Computed values

At the HSE06 level, a film, in (110) orientation, of Hf3Nb2C3N2 (thickness ≈ 9 Å, indices referred to the ordered cell, Si substituted for the outermost C) shows a calculated band gap of 0.0 eV.

At the HSE06 level, a neutral oxygen monovacancy in YAlO2S (P4mm, #99) (40 atoms/cell) shows a calculated widest gap near the Fermi level of 2.527 eV and a calculated gap between filled and empty levels of 2.527 eV.

Measurements on KLaS2 (R-3m) find a band gap of 3.82 eV (doped, band edge in photoluminescence excitation). At the r²SCAN+D3(BJ)-ATM level, the (11-20) surface plane of KLaS2 (potassium lanthanum sulfide) (R-3m, #166) (6.4 Å thick layer) shows a calculated band gap of 2.3 eV.

According to r²SCAN+SOC, a neutral Ir vacancy (site 1 of 3) in La2Ir4CuGa3 (P-4m2) (30-atom cell, from the pure elements) (remark: doubtful: it includes the strain energy of another functional's geometry) has a formation energy of 1.5 eV.